Simulation summary

reaction Mo(N(CH3)2)4* → Mo(CH3NCH2)(N(CH3)2)3* + H* on Mo(111) / rev-vdW-DF2 (remark: this method missed its lab check) / barrier height from the adsorbed reactant to the transition state 0.31 eV / apparent activation energy relative to the gas-phase reactant -3.27 eV
α-cristobalite SiO2(101) with a single-silanol density of 4.9 nm⁻², loss peak (mostly the O-H stretch of OH bonded to Si; the higher in wavenumber of 2 such) in the infrared difference spectrum (after less before, reacting groups only, field normal to the surface, 20 cm-1 line width) of the step O-SiH2I* + H2O → O-SiH2(OH)* + HI (earlier: SiH2I2 binds at O-H and loses I as HI), 1.6 nm² per periodic cell / r2SCAN+rVV10 (remark: not checked against measurements; the product may have lower forms) / loss of infrared intensity per cell, expressed as that of a single line of equal height 38 km/mol
gas-phase reaction CoCp(C2H4)2 → CoCp(C2H4) + C2H4 / a collision-limit estimate on CCSD(T)//PBE0-D3(BJ) (remark: not checked against measurements; a large T1 diagnostic) / log10 of the upper limit to the high-pressure-limit rate constant (s⁻¹) at 200 °C 6.4 / log10 of the upper limit to the high-pressure-limit rate constant (s⁻¹) at 300 °C 8.6 / log10 of the upper limit to the high-pressure-limit rate constant (s⁻¹) at 400 °C 10.1
Rh3Sc (Pm-3m) / PBEsol / lattice parameter a 3.872 Å [lab value: a = 3.903 Å (polycrystal)]
amorphous ternary oxide containing indium and gallium in a mole ratio of 3 to 1, O atom (of those within 4 Å) whose 1s level changes most at an O vacancy (charge +2) / r2SCAN (remark: such values missed their lab check; a learned potential made the glass; some sites include a lasting rearrangement of the glass) / average magnitude of C_Q = e²qQ/h for ¹⁷O across 16 sites 3.68 MHz / minimum absolute nuclear quadrupole coupling constant C_Q of oxygen-17 among 16 sites 1.80 MHz / 16-site maximum of the magnitude of C_Q = eQV_zz/h for O-17 5.99 MHz / 1σ variation over 16 sites in the unsigned ¹⁷O NMR quadrupolar coupling C_Q 1.37 MHz / unsigned ¹⁷O QCC (C_Q), avg. of the 5 O(2 In, 1 Ga) sites 4.78 MHz / unsigned ¹⁷O QCC (C_Q), avg. of the 4 O(3 In, 1 Ga) sites 2.33 MHz
Si(001)–SiO2 interface model 2, O atom (bonded to 2 Si at 1.62 to 1.64 Å with an angle of 137°; 2.7 Å from the defect's centre; 0.6 Å into the amorphous SiO2 from the interface) at interstitial H (charge +1; 1.9 Å into the Si from the interface) in a stack / HSE06 ΔSCF (remark: atoms' shifts narrowly missed their lab check; one small model of the interface) / defect-induced shift in the O 1s binding energy of the same atom 0.89 eV
sphalerite TeZn, Ti_Zn center / DD-RSH-CAM (remark: this method missed its lab check on levels) / ZPL energy for electron capture by the +1 charge state 2.12 eV / relaxation energy for electron capture in charge state +1 0.21 eV / average vibrational quantum for electron capture by a centre of charge +1 21 meV / lower bound on the Huang–Rhys factor S for electron capture in charge state +1 10.0 / classical barrier height Eb for radiationless electron capture at defect charge +1 4.27 eV / emission peak energy for radiative electron capture in charge state +1 1.90 eV
amorphous Si3N4 with 4.3 NH2 and 4.3 NH per nm², tris(acetylacetonato)ruthenium adsorbed, 2.33 nm² cell, gas at 10 Pa / transition-state theory on rev-vdW-DF2//r2SCAN+rVV10 (remark: not checked against measurements; one patch of a glass that a learned potential made; the slab has a lower form) / log10 of the equilibrium fractional coverage by the intact molecule at 250 °C, ignoring reactions -7.8
antifluorite PRh2 / RPBE (remark: not checked against measurements) / (ħω_p)² 41.8 eV²
AlHCl2* → AlHCl* + Cl* on Ir(111) / harmonic transition-state theory on RPBE//rev-vdW-DF2 / log10 of the reactive sticking probability at 300 °C 0.0
rock-salt NTi (Fm-3m), structure optimized with r2SCAN / HSE06 / mean Fermi velocity vF 9.33 ×10⁵ m/s
two-atom system of uncharged O and Y in free space, lowest electronic state found, interaction energy divided by the bare nuclear Coulomb repulsion / scalar-relativistic r2SCAN (remark: not checked against measurements) / ratio of the interatomic potential to the unscreened nuclear Coulomb repulsion at 0.15 Å 0.344 / ratio of the interatomic potential to the unscreened nuclear Coulomb repulsion at 0.2 Å 0.269 / ratio of the interatomic potential to the unscreened nuclear Coulomb repulsion at 0.25 Å 0.215 / ratio of the interatomic potential to the unscreened nuclear Coulomb repulsion at 0.3 Å 0.170 / ratio of the interatomic potential to the unscreened nuclear Coulomb repulsion at 0.35 Å 0.135 / ratio of the interatomic potential to the unscreened nuclear Coulomb repulsion at 0.4 Å 0.108
one Ni atom on free-standing graphene with a single C vacancy whose 3 rim atoms are replaced by N / r2SCAN+rVV10 (remark: not checked against measurements; leaving the opening costs more) / penetration barrier through the sheet from the landing site 1.22 eV
gaseous c-C3F6, name: hexafluorocyclopropane / ωB97M-V//ωB97X-D3(BJ) / positive-ion energy change on relaxing from the neutral's geometry (ion undergoes rearrangement) -2.00 eV
Mo6S8Sb (R-3), structure optimized with r2SCAN / r2SCAN + Boltzmann transport with a constant relaxation time (remark: this method missed its lab check on Hall coefficients for a constant mean free path; a component's sign depends on the scattering that is assumed; so anisotropic that a polycrystal's value can lie far from the mean) / weak-field ordinary Hall coefficient at 295 K with the magnetic field along the a axis 0.902 ×10⁻¹⁰ m³/C / ordinary weak-field Hall coefficient at 295 K with the field along the c axis (negative for electron-like carriers) -1.17 ×10⁻¹⁰ m³/C / orientationally averaged weak-field ordinary Hall coefficient at 295 K 0.213 ×10⁻¹⁰ m³/C
bare W(110), tricarbonyl(trimethylenemethane)ruthenium adsorbed on a full inhibitor layer of 3-hexyne (bound by hexyne → C6H9* + ½ H2; 3.4 per nm²), 1.48 nm² cell, gas at 10 Pa / transition-state theory on rev-vdW-DF2//r2SCAN+rVV10 (remark: not checked against measurements; with estimated vibrations) / log10 of the equilibrium fractional coverage by the intact molecule at 250 °C, ignoring reactions -10.5
gas-phase dissociative ionization e⁻ + ZrCl3(OiPr) → ZrCl2(OiPr) + Cl⁺ + 2 e⁻ / ωB97M-V//ωB97X-D3(BJ) (remark: not checked against measurements) / thermochemical onset at 0 K 17.98 eV
a stack of MoSe2, MoSe2 and WSe2 (bottom to top) in AbA BaB AcA stacking, sites lettered from the bottom, anions in capitals, strained to a common lattice / LDA (remark: not checked against measurements) / a 3.247 Å / electrostatic potential difference (vacuum above minus vacuum below) -21.8 mV / out-of-plane 2D polarization (positive upward) -0.193 pC/m
amorphous InGaZnO_x (In/Ga/Zn molar ratio 3/1/2), In atom (bonded to 5 O; 4.00 Å from the defect) at an O vacancy (charge 0; the missing O was bonded to 2 In and 1 Ga; nearest metals In at 1.7 Å, In at 1.9 Å, Ga at 2.3 Å, In at 3.3 Å and In at 3.7 Å) / HSE06 on r2SCAN geometries (remark: such values missed their lab check, which had only other elements; a learned potential made the glass; it may ionize in a larger cell) / indium-115 quadrupolar coupling C_Q -218 MHz
amorphous InGaZnO_x (In/Ga/Zn molar ratio 1/2/1), Ga atom (neighbours O at 1.80, 1.88, 1.88 and 1.89 Å; nearest metal Ga at 2.90 Å; 2.35 Å from the defect) at an O vacancy holding two H (charge +1; as H2; the missing O was bonded to 2 In, 1 Ga and 1 Zn; nearest metals Zn at 2.3 Å, In at 2.3 Å, In at 2.5 Å, Ga at 2.5 Å and In at 3.3 Å) / HSE06 on r2SCAN geometries (remark: not checked against measurements; a learned potential made the glass; this method's Ga and In couplings were 30 to 70% too small in two measured radicals; the isotropic part lacks core polarization; this form is never the stable one in HSE06) / A_iso(⁶⁹Ga) 58.2 MHz / ⁶⁹Ga principal hyperfine coupling (smallest in magnitude) 52.5 MHz / principal ⁶⁹Ga HFCC (middle in magnitude) 53.4 MHz / largest-magnitude principal value of the ⁶⁹Ga hyperfine tensor 68.6 MHz
HfO2:Ni (Pca2₁, 3.12% cation-site substitution, 1.56% of O sites vacant for charge balance), zero stress, one Hf31NiO63 special quasirandom structure (SQS) / r2SCAN+rVV10 (remark: not checked against measurements) / bulk modulus (Voigt–Reuss–Hill average) 220 GPa / modulus of rigidity (Hill average) 113 GPa
the (22-45)[1-100] symmetric tilt grain boundary in hcp Zr / PBEsol (remark: the same calculation in r2SCAN missed its lab check; may depend on the cell's size; the boundary is a wide layer) / grain boundary energy per unit area 0.606 J/m²
gaseous TiOBr, name: bromooxotitanium / ωB97X-D3(BJ) / zero point energy (ZPE) 0.092 eV
second transition state in the aqueous cleavage of the Hf-O bond of Hf(OH)3-OZr(OH)3 (a cluster model of doped or mixed HfO2) by HCl, 3 further explicit waters, etchant at 1 mol/L, its parts already together, a path on which the metal first binds the new group; at this point: Hf-O breaks / ωB97M-V/SMD//B3LYP-D4 / Wiberg bond index of the Hf–O bond to the leaving group 0.05 / intrinsic atomic orbital partial charge on the central hafnium atom 1.66 e / IAO charge on the leaving O -0.86 e